GdMnB4 (Pbam): calculated and measured properties

### Volume
| source | value | notes |
|---|---|---|
| DFT-r2SCAN | 9.85 Å³/atom | calculated |
| lab | 9.87 Å³/atom | diffraction |